Calculated properties

## Au$_2$CuSn$_3$ (C2/m), -1.2% (100) biaxial strain
PET-MAD-S 1.6 (machine-learned potential) results
volume: 21.3 Å³ per atom

## SbNbP2I2 (No. 187)
DFT-LDA results
electronic density of states near the Fermi level (within about 0.2 eV): 0.691 states/eV per atom

## Mg3SSeTe (No. 156), uniaxial strain ε = +0.5% along [11-20]
GGA-PBE results
calculated E$_{gap}$: 1.41 eV

## Cs$_2$MnCoI$_6$ (P$\bar{3}$m1)
PET-OMat-S (machine-learned potential) results
c$_{44}$: 1.00 GPa
isotropic Poisson ratio (VRH): 0.348

## PtNiSi (F$\bar{4}$3m), at a pressure of 10 GPa
MACE-MPA-0 (machine-learned potential) results
remark: without LO-TO splitting
highest optical phonon frequency at Γ: 283 1/cm

## PbZrO3 (Amm2)
GGA-PBE results
ΔE$_f$: -2.48 eV per atom

## rock-salt vanadium monocarbide
SevenNet-0 (machine-learned potential) results
volume: 9.0 Å³ per atom
measured: volume 9.14 Å³/atom (diffraction)

## C38-type manganese aluminum germanide
PET-OMat-S (machine-learned potential) results
volume: 14.9 Å³ per atom
measured: volume 15.15 Å³/atom (diffraction)